Computed values

When potassium hexaiodoplatinate (space group No. 225) is calculated with r²SCAN, the volume is 39.8 Å³/atom. In experiments on K2PtI6 (P4/mnc), the volume is 37.90 Å³/atom (diffraction).